Simulation summary

At the r2SCAN (on a learned potential's structures, which DFT didn't relax again where its forces were small, with any size correction from that potential's own relaxations) level, Ba$_3$In$_4$O$_9$ (R32) (remark: here with no correction for the supercell's size) shows a 3D migration barrier of interstitial H of 0.617 eV.
At the r²SCAN level, Ba$_2$SiZn$_3$(110) (Fmmm) shows a surface energy σ of 0.6 J/m^2.
At the r²SCAN level, samarium molybdate (C2/c) shows a V/N of 14 Å^3/atom.
At the r²SCAN level, Co$_3$Ga$_2$Mn$_3$ (Pmmm) shows a V/N of 13 Å^3/atom.
According to r2SCAN+rVV10, Ag$_2$Ga$_2$STe$_3$(101) (C2) has a surface energy σ of 0.4 J/m^2.
At the r²SCAN level, HfRe$_2$(0001) (P6$_3$/mmc) shows a work function φ of 3.2 eV.
At the HSE06 level, Ge$_3$O$_9$Y$_2$ (P6$_3$/mcm) shows a computed minimum direct energy gap of 5.50 eV, a D$_{calc}$ of 4.41 g cm⁻³ and a formation energy ΔE$_{cp}$ relative to the most competing phases of 76 meV/atom.
According to r²SCAN, CoSb$_2$Zn(01$\bar{1}$1) (P$\bar{3}$m1) (non-spin-polarized) has a surface energy σ of 0.8 J/m^2.
At the r2SCAN+rVV10 level, NaTeTl (Pnma) shows a formation enthalpy of -0.7 eV atom⁻¹.
At the r2SCAN+rVV10 level, the (001) surface of BaLaZnTe3 (Pnma) shows a surface energy σ of 0.4 J/m^2.
At the r²SCAN level, Ag$_7$Al$_8$LiS$_{16}$ (I$\bar{4}$) shows a formation enthalpy of -1.0 eV atom⁻¹.
According to r2SCANh, InTi15O32 (P-4m2) has a computed energy gap of 0.0 eV.
At the r²SCAN level, NbPRh (Pnma) shows a K$_0$ of 246 GPa.
At the r²SCAN level, eta-CCo$_2$Mo$_4$(111) shows an E$_{ads}$(O) from r2SCAN of -1.51 eV, an E$_{ads}$(C) from r2SCAN of 2.03 eV and a difference in adsorption energies (C minus O) at the r²SCAN level of 3.54 eV.
At the r²SCAN level, Bi5Al2O12 (C2/m) (remark: the magnetic order is undecided) shows a maximum atomic magnetic moment μ$_{max}$ of 0.10 μ_B, a net magnetization of 0.05 T, a magnitude of the spin polarization at the Fermi level of 72 % and an energy advantage of parallel spin alignment over the best alternative arrangement of 2 meV per magnetic atom.
At the HSE06+D3 level, titanium trisulfide (P2$_1$/m) shows a V/N of 17 Å^3/atom. Experimentally, TiS3 (P21/m) has a volume of 18.12 Å³/atom (293 K, diffraction).
According to r2SCAN+rVV10, AgHg2InS4 (I-4) has a formation enthalpy of -0.4 eV atom⁻¹.
At the GGA-PBEsol level, CoGa$_8$Sm$_2$ (P4/mmm) shows a formation enthalpy of -0.5 eV atom⁻¹.
According to HSE06, GaMg$_7$O$_{16}$V$_8$ (P$\bar{1}$) has a maximum atomic magnetic moment μ$_{max}$ of 2.19 μ_B, a net magnetization of 0.04 T and an energy advantage of parallel spin alignment over the best alternative arrangement of -240 meV per magnetic atom.
According to r2SCAN+rVV10, the (130) surface of Bi3GeSe6 (Cmc21) (remark: perhaps lowered by a distortion) has a surface energy σ of 0.3 J/m^2.
According to DD-r2SCANH with spin-orbit coupling, Ag2BeSiSe4 (I-4) has a computed energy gap of 2.7 eV.
At the DD-r2SCANH with spin-orbit coupling level, baddeleyite-type niobium oxynitride (P2$_1$/c) shows an energy by which the lowest direct gap exceeds the band gap with the DD-r2SCANH functional of 0.13 eV.
At the r2SCAN+U level, Cu$_{16}$O$_{24}$Sr$_7$V (P1) shows a formation enthalpy of -1.5 eV atom⁻¹.
At the r2SCAN+rVV10 level, fcc lanthanum(331) shows a work function φ of 3.0 eV. In the lab, La (P63/mmc) shows a work function of 3.3 eV (thermal work function).